{"compound": "O6Sb2Zn", "space_group": "P42/mnm", "experimental value": "volume 11.19 Å³/atom (diffraction)", "method": "DFT (r2SCAN)", "volume [Å³ per atom]": 11}
{"compound": "B2NbO8Ta", "space_group": "I-4m2", "method": "r²SCAN+rVV10", "volume [Å³ per atom]": 9}
{"compound": "H7Na3Pd", "space_group": "R-3m", "method": "DFT (r2SCAN)", "volume [Å³ per atom]": 11}
{"compound": "I2LaO2Y", "space_group": "P21/m", "method": "HSE06+D3", "volume [Å³ per atom]": 24}